First-principles data

Crystal  Symmetry  Theory  ΔEf [eV per atom]  experiment
HgGeS  Cmc21  r2SCAN+rVV10  -0.12  -
triclinic ReRb₃O₅  P1̄  r2SCAN0  -1.85  -
hexagonal Nb₂SrCN₂  P6₃/mmc  DFT-r2SCAN  -1.01  -
rhombohedral IrFe₂H₆  R3̄m  DFT-r2SCAN  0.14  -
trigonal AlGa₂Pt₂  P3̄m1  DFT-r2SCAN  -0.79  -
orthorhombic MnCs₂O₃  Cmce  r2SCAN+U  -1.76  -
monoclinic Be₂PH  P2₁/m  r2SCAN+rVV10  -0.16  -
rhombohedral In₅Se₂S₄  R3̄m  DFT-r2SCAN  -0.63  -
triclinic TiHfO₄  P1̄  r2SCAN+rVV10  -3.61  TiHfO4 (orthorhombic alpha-PbO2 type, disordered, Pbcn): formation enthalpy = -2034 kJ/mol (powder, 298 K, oxide-melt solution calorimetry with tabulated oxide enthalpies)
rhombohedral Bi₂GeS₄  R3̄m  r2SCAN+rVV10  -0.34  -
CaSnTe2  C2/c  r2SCAN+rVV10  -1.07  -
Be5Se4S  I-4m2  r2SCAN+rVV10  -0.99  -